{"compound": "Hf2Ti3Ir", "space_group": "#166", "method": "HISS", "volume [Å3/atom]": 18.0}
{"compound": "La2GeMoO8", "space_group": "#82", "method": "SevenNet-0 (machine-learned potential)", "volume [Å3/atom]": 14.0}
{"compound": "Ga7As4Sb3", "space_group": "#160", "system": "under 8 GPa", "method": "GGA-PBEsol", "volume [Å3/atom]": 22.7}
{"compound": "CuBiSe2", "space_group": "#160", "method": "PET-OMat-S (machine-learned potential)", "volume [Å3/atom]": 30.0}
{"compound": "KRb2TlCl6", "space_group": "R-3", "method": "GGA-PBEsol", "volume [Å3/atom]": 32.3}
{"compound": "Cd2Hg4TeS3Se2", "space_group": "P1", "method": "GGA-PBEsol", "volume [Å3/atom]": 27.7}
{"compound": "YSc3S4", "space_group": "#221", "method": "revTPSS", "volume [Å3/atom]": 18.6}
{"compound": "Rb2Au2SeS3", "space_group": "#38", "method": "r²SCAN", "volume [Å3/atom]": 27.6}
{"compound": "BaCuSbSe3", "space_group": "#11", "method": "r²SCAN", "volume [Å3/atom]": 27.4}
{"compound": "wurtzite BAs", "space_group": "#186", "method": "MS-PBEl", "volume [Å3/atom]": 13.9, "measured": "BAs (F-43m): volume = 13.63 Å³/atom (diffraction)"}
{"compound": "NbAl3", "space_group": "#123", "method": "WC", "volume [Å3/atom]": 16.5}
{"compound": "ZrNbN2", "space_group": "Pmmn", "method": "GGA-PBEsol", "volume [Å3/atom]": 11.1}